Computed values

| formula | symmetry | system | functional | remark | result | expt. |
|---|---|---|---|---|---|---|
| (10-11)-oriented ordered Sc4.5Al1.5N surface | P-3m1 | - | r2SCAN | - | specific surface energy 1.4 J/m² | - |
| (112)-oriented Bi1 Ga1 Ge2 surface | I-42d | - | RPBE | relaxed again to a volume 9% larger than its try's | ΔE_O (RPBE) 0.07 eV | - |
| (10-1)-oriented ordered NiGe0.5Si0.5 surface | P21/m | treated as non-magnetic | r2SCAN+rVV10 | - | specific surface energy 1.9 J/m² | - |
| N4 Sc3 U1 | Cmmm | - | r2SCAN | - | cell volume per atom 12 Å³ per atom | - |
| Ti16Sn8O47Se | Cm | gap: own, wavelength: 589, thickness: 500 | r2SCAN | - | calculated absorption onset relative to the band gap 0.58 eV; calculated EP at the smallest direct gap 0.01 eV; index of refraction at 589 nm 2.51; birefringence Δn at 589 nm 0.197 | - |
| CaYNi2Ge2 | P-3m1 | (0001) surface | PET-MAD, on structures that it relaxed and DFT didn't | on the Ca side of (0001), with the saddle 0.05 eV below the gas | dissociative adsorption barrier of gas-phase NH3 (MLIP, on MLIP-relaxed structures) 0.00 eV | - |
| A15 Nb3Sn | Pm-3n | (100) surface | r2SCAN | - | work function 3.9 eV | - |
| Co(ClO4)2 | R-3 | - | r2SCAN+rVV10 | - | barrier height for layer gliding 6.25 meV Å⁻²; sliding energy barrier (higher value if there are two interlayer gaps) 6.25 meV Å⁻² | - |
| C2 Mg1 N2 S2 | C2/c | - | HSE06 | - | formation energy from the elements -0.2 eV/atom | - |
| Mg1 N6 Zr5 | C2/m | neutral vacancy on the nitrogen sublattice, at the N-rich extreme | r2SCAN | - | formation energy 3.9 eV | - |
| Sc10 Te19 | P42/n | - | r2SCAN+rVV10 | - | magnetization M 0.0 μ_B/atom | - |
| MnPt8 | I4/mmm | (110) surface | r2SCAN | - | work function 5.5 eV | - |
| (111)-oriented beta-Zn2V2O7 surface | C2/m | - | r2SCAN+rVV10 | - | specific surface energy 0.8 J/m² | - |
| Cs1 Ge1 I3 | R3m | - | r2SCAN+rVV10 | - | cell volume per atom 42 Å³ per atom | volume 42.79 Å³/atom (293 K, diffraction) |
| Nb1 Se1 Ta1 | P4/nmm | - | r2SCAN+D4 | - | exfoliation energy 26.8 meV Å⁻²; non-dispersion part of the exfoliation energy 9.72 meV Å⁻² | - |
| (110)-oriented B1 Pd2 surface | Pnnm | - | r2SCAN | on (110), O next to B, H to Pd | energy barrier for H2O dissociation from the molecularly adsorbed state (r²SCAN) 0.99 eV; r2SCAN activation energy for H2O dissociation from the gas phase 0.41 eV; energy of dissociatively adsorbed H2O with adjacent fragments, using the r²SCAN functional -1.09 eV; H2O dissociation TS energy (r2SCAN) 0.415 eV | - |
| Ga8 Mg15 N32 P8 Zn1 | P1 | - | r2SCANh | - | calculated band gap with SOC 3.93 eV; ρ_calc 4.02 g/cc; formation energy ΔEcp relative to the most competing phases 34 meV/atom | - |
| β-ZrSi | Cmcm | dilute Pb solute | r2SCAN | - | dilute heat of solution of Pb 1.45 eV; solution energy of Pb at the solubility limit 1.52 eV; misfit volume of Pb 13.4 Å3 | - |
| monoclinic Nb6C5 | C2/m | dilute-limit Cu incorporation | r2SCAN | - | dilute heat of solution of Cu 2.05 eV; solution energy of Cu at the solubility limit 2.05 eV; misfit volume of Cu 7.5 Å3; heat of solution at saturation minus that from the element 0.00 eV | - |
| Cu14 In1 Zn1 | P4/mmm | - | r2SCAN | - | ρ_calc 9.13 g/cc; formation energy ΔEcp relative to the most competing phases 25 meV/atom; energy of cohesion 3.65 eV/atom; Fermi-level density of states 0.29 per eV per atom | - |
| ordered Sc2Se2.5S0.5 | C2/m | - | r2SCAN+rVV10 | - | cell volume per atom 23 Å³ per atom | - |
| As1 Cu1 Si1 Te1 | R3m | treated as non-magnetic | HSE06+D3 | - | ρ_calc 5.46 g/cc | - |
| BaTiN2 | P4/nmm | (001) surface | r2SCAN | - | ionisation energy 1.8 eV | - |
| As1 Nb16 O80 V15 | Cm | - | r2SCAN | - | magnetization M 0.0 μ_B/atom | - |